First-principles data

RbYCr2O6 (space group P4/mmm), uniaxial strain ∥ [100]: -3.6%, transverse dimensions constant
functional: RPBE
net magnetization: 0.40 μ_B/atom

CoNiCu (space group Cm)
functional: r2SCAN
net magnetization: 0.83 μ_B/atom

Mn3PtRu2Sb3 (space group P3m1)
functional: PBE
net magnetization: 0.99 μ_B/atom

MnCuZnAl (space group P4mm), +1.12% shear strain between [100] and [001]
functional: PBEsol
net magnetization: 0.60 μ_B/atom

NaSiVO5 (space group C2/c)
functional: r2SCAN
net magnetization: 0.00 μ_B/atom

VReS4 (space group P-3m1), +0.5% biaxial strain in the (0001) plane
functional: PBE+D3(BJ)
net magnetization: 0.10 μ_B/atom

ilmenite-type MnGeO3 (space group R-3), at 20 GPa
functional: HSE06
net magnetization: 0.00 μ_B/atom

CoNiIn2 (space group P4/mmm)
functional: LDA
net magnetization: 0.12 μ_B/atom

NiPt (space group R-3m), ferromagnetic
functional: PBEsol
net magnetization: 0.48 μ_B/atom
observed: NiPt (disordered, Fm-3m): saturation moment per atom = 0.25 μB (disordered, vibrating sample magnetometer)

Na2MnNiF7 (space group Imma)
functional: PBE+U
net magnetization: 0.18 μ_B/atom

Hf2Ta2Fe2C (space group I-4m2)
functional: PBE
net magnetization: 0.00 μ_B/atom

HfVO4 (space group P21/c), on the lattice of TiVO4
functional: PBEsol
net magnetization: 0.17 μ_B/atom

CoPt2Ni (space group Pmmm), +3% biaxial strain in the (100) plane
functional: revPBE
net magnetization: 0.84 μ_B/atom

V3Mn3Sn2 (space group P-6m2), +0.8% biaxial strain in the (0001) plane
functional: PBEsol
net magnetization: 0.38 μ_B/atom

CrTiCN (space group Cm), under biaxial strain of +1.2% in the (001) plane
functional: PBEsol
net magnetization: 0.00 μ_B/atom

CoCu4 (space group R-3m)
functional: LDA
net magnetization: 0.29 μ_B/atom

FeSe (iron(II) selenide) (space group Fm-3m)
functional: rev-vdW-DF2
remark: not the ground state
net magnetization: 1.43 μ_B/atom

PdNi3 (space group R-3m)
functional: LDA
net magnetization: 0.58 μ_B/atom
observed: Ni0.75Pd0.25 (alloy, Fm-3m): saturation moment per atom = 0.59 μB

olivine lithium manganese phosphate, under biaxial strain of -2.4% in the (001) plane
functional: PBE
net magnetization: 0.71 μ_B/atom

FeCo2Pt (space group P2/m), +3.38% [010]/[100] shear strain
functional: LDA
net magnetization: 1.54 μ_B/atom

α-manganese telluride, ferromagnetic
functional: PBEsol
net magnetization: 1.74 μ_B/atom

α-Sr2VO4 (space group I4/mmm), under biaxial strain of +1.5% in the (110) plane
functional: PBEsol
net magnetization: 0.12 μ_B/atom

Fe5Pt3Ni4 (space group Pm), under biaxial strain of +2.4% in the (001) plane
functional: r2SCAN
net magnetization: 1.61 μ_B/atom

vanadium dioxide(R), uniaxially strained by +2% along [100]
functional: PBE
net magnetization: 0.33 μ_B/atom

MgCr2O4 (magnesium chromite) (space group Cmc2_1), uniaxially strained by -0.5% along [001]
functional: PBE
net magnetization: 0.00 μ_B/atom

Fe4CdB4Pb (space group Cmmm), external pressure of 16 GPa
functional: PBE
net magnetization: 0.40 μ_B/atom

NbZrTi2O8 (space group I-4m2)
functional: PBE
net magnetization: 0.07 μ_B/atom

Fe3CoNi3 (space group Cm)
functional: PBEsol
net magnetization: 1.57 μ_B/atom

VMn2O6 (space group Cmce)
functional: r2SCAN
net magnetization: 0.78 μ_B/atom

ordered Mo0.5W0.5Sb (space group P-3m1)
functional: PBEsol
net magnetization: 0.00 μ_B/atom

SrBeTiPb2 (space group P4/nmm)
functional: PBEsol
remark: doubtful
net magnetization: 0.28 μ_B/atom

TiCrO4 (space group Pmn2_1), +0.75% [010]/[001] shear strain
functional: r2SCAN
net magnetization: 0.33 μ_B/atom